According to r2SCAN, a rhombohedral AuIn$_{4}$Sb(11$\bar{2}$0) slab (R$\bar{3}$m, rhombohedral) (6.9 Å thick) has a calculated energy gap of 0.00 eV.

According to r2SCAN, tetragonal Pd$_{4}$Au$_{4}$Bi (I4/mmm, tetragonal) has a calculated energy gap of 0.00 eV.

At the HSE06 level, Co5Te6 (R-3) shows a calculated energy gap of 0.00 eV.

At the r2SCAN+D3(BJ) level, orthorhombic RbPS$_{3}$ (Immm, orthorhombic) shows a calculated energy gap of 2.02 eV.

According to HISS+SOC, orthorhombic TiNb$_{2}$Mo$_{3}$ (Amm2, orthorhombic) has a calculated energy gap of 0.00 eV.

At the optB88-vdW level, rhombohedral In$_{2}$ZrBr$_{6}$ (R$\bar{3}$, rhombohedral) shows a calculated energy gap of 2.23 eV.

At the HISS level, the (100) surface of TlSe-type InGaTe2 (I4/mcm) (8.3 Å film) shows a calculated energy gap of 0.90 eV.

At the HSE06 level, a tetragonal SrIn$_{8}$(1 0 0) slab (I4/mmm, tetragonal) (4.9 Å thick) shows a calculated energy gap of 0.00 eV.

When Y2O3 (Ia-3) is measured, the optical gap is 5.61 eV (polycrystal, Tauc analysis of the UV absorption edge). At the MS-PBEl level, monoclinic Y$_{2}$O$_{3}$ (C2/m, monoclinic) shows a calculated energy gap of 4.64 eV.

At the PBEsol level, a film with its surfaces parallel to the (100) planes of MoCo$_{2}$Pt (≈7 Å thick, Co → Ir substitution at the outermost Co sites) shows a calculated energy gap of 0.00 eV.

At the HSE06 level, the (100) surface of SnGeTe2 (Fdd2) (10.8 Å film) shows a calculated energy gap of 0.47 eV.

According to PBEsol, trigonal V$_{3}$CoNi$_{2}$Si$_{3}$ (P3m1, trigonal) has a calculated energy gap of 0.00 eV.

According to HSE06, a tetragonal KRh$_{2}$As$_{2}$(1 0 1) slab (I4/mmm, tetragonal) (11.4 Å thick) has a calculated energy gap of 0.00 eV.

At the PBEsol level, TiMn2Co6As6 (R-3) shows a calculated energy gap of 0.00 eV.

At the rev-vdW-DF2 level, the (001) surface of Au3Sn2Ge2 (C2/m) (18.7 Å film) shows a calculated energy gap of 0.00 eV.

At the HSE06 level, orthorhombic Ga$_{2}$NP (Pmc2$_{1}$, orthorhombic) shows a calculated energy gap of 0.99 eV.